At the PBEsol+D3 level, MgSnO2 (P4mm, tetragonal) (under an applied pressure of 6 GPa) shows a m_h* (harmonic average over directions) of 0.814 m_0.

As measured, PbHfO3 (Pbam) has a volume of 13.97 Å³/atom (diffraction). At the PBEsol level, cubic perovskite lead hafnate (starting from the Pm-3m structure) shows a V/N of 13.9 A^3/atom.

At the PBEsol level, cesium peroxide (CsO) (Immm, orthorhombic) (under biaxial strain of +1% in the (100) plane) shows a theoretical energy gap of 1.71 eV.

According to PBE+D3(BJ), rhombohedral antimony triselenide has a G_H of 26.49 GPa, a Young's modulus (Voigt–Reuss–Hill average) of 65.55 GPa, a c11 of 94.16 GPa, a c12 of 25.57 GPa, a c13 of 25.88 GPa and a c33 of 48.95 GPa.

According to PBEsol+SOC, SrLiSn (P63/mmc, hexagonal) has a mean density of states in a window of roughly ±0.4 eV centred on E_F of 0.231 states/eV per atom.

According to LAK, a sheet of BiSb5Se9 (+2.4% uniaxial strain in its plane, at right angles to a shortest lattice vector) has an EA of 4.68 eV.

According to SevenNet-l3i5 (machine-learned potential), Ta3Nb4VN8 (Cm, monoclinic) (under biaxial strain of +2.4% in the (001) plane) has a V/N of 11.2 A^3/atom.

At the PBEsol level, NaAg4Sb2 (R-3m) (-1.5% uniaxial strain along [1-100]) shows a V/N of 21.9 A^3/atom.

According to PBEsol, Au3CdPb (P3m1, trigonal) (-1.5% axial strain along [11-20] at fixed cross-section) has an avg. NN distance r_NN of 2.799 Å, a shortest Pb–X distance (X in the first shell) of 2.837 Å and a maximum first-shell bond length around lead of 3.460 Å.

At the PBE+U level, Eu2SrCl6 (P42/mnm, tetragonal) shows a formation energy per atom of -2.87 eV/atom.

According to PBEsol, FeB-type manganese monoboride (FM) has a mean density of states in a window of roughly ±0.2 eV centred on E_F of 0.513 states/eV per atom, a spin polarisation of the electronic states near the Fermi level of 28.03 % and a maximum site-projected spin moment of 1.912 Bohr magnetons.

At the PET-OMAD-S (machine-learned potential) level, CGeSi14 (P-42m, tetragonal) shows a V/N of 18.7 A^3/atom.

At the PBE level, Sb4SeS5 (P21/m, monoclinic) shows a V/N of 26.9 A^3/atom.

At the PET-OMAD-S (machine-learned potential) level, LaRe3Si2 (P6/mmm) (+2% biaxial strain in the (0001) plane) shows a strain energy per atom of 14.48 meV atom⁻¹ and an average in-plane stress (σ_xx + σ_yy)/2 (tensile > 0) of 6.521 GPa.

According to WC, CoCuSn2 (P-3m1, trigonal) (under biaxial strain of -1.5% in the (11-20) plane) has a theoretical energy gap of 0.00 eV.

At the LDA level, MgCdS2 (P3m1, trigonal) (under an applied pressure of 4 GPa) (remark: without LO-TO splitting) shows a top zone-centre optical mode of 376 cm⁻¹.

At the PBE level, Mg3Zn3S5Se (P3m1, trigonal) (ε_[11-20] = -2.25%, uniaxial) shows a V/N of 22.0 A^3/atom.

According to PBE, Co8Ge5Si3 (R3, rhombohedral) has an a-axis length of 6.442 Å, a unit-cell edge length c of 15.88 Å, a calculated density of 8.018 g/cm^3, an avg. NN distance r_NN of 2.347 Å, a shortest Ge–X distance (X in the first shell) of 2.335 Å and a maximum first-shell bond length around germanium of 2.851 Å.

Experimentally, InN (Fm-3m) has a bulk modulus of 170 GPa. At the PET-OMAD-S (machine-learned potential) level, rock-salt indium(III) nitride (Fm-3m, cubic) shows a bulk modulus B_0 of 172 GPa.

At the PBE+D3(BJ) level, Nb2S2SeTe (P3m1, trigonal) (ordered, space group P3m1, 8% unlike pairs) shows an a-axis length of 3.419 Å, a unit-cell edge length c of 12.30 Å, a calculated density of 6.090 g/cm^3 and an avg. NN distance r_NN of 2.533 Å.

As measured, InTe (I4/mcm) has a bulk modulus of 28.7 GPa (high-pressure diffraction). At the PBE+D3(BJ) level, indium monotelluride (InTe) (P-6m2, hexagonal) shows a bulk modulus B_0 of 23 GPa.

At the PBEsol level, InAl3O6 (R3) (R3 order with 50% unlike pairs) shows a V/N of 9.5 A^3/atom.

According to PBE, MnPO3 (C2/m, monoclinic) has a magnetization M of 1.00 μB/atom.

At the MACE-MPA-0 (machine-learned potential) level, Fe3PdN (Pm-3m) (+2.4% biaxial strain in the (001) plane, other dimensions held) shows a strain energy per atom of 12.68 meV atom⁻¹ and an average in-plane stress (σ_xx + σ_yy)/2 (tensile > 0) of 7.184 GPa.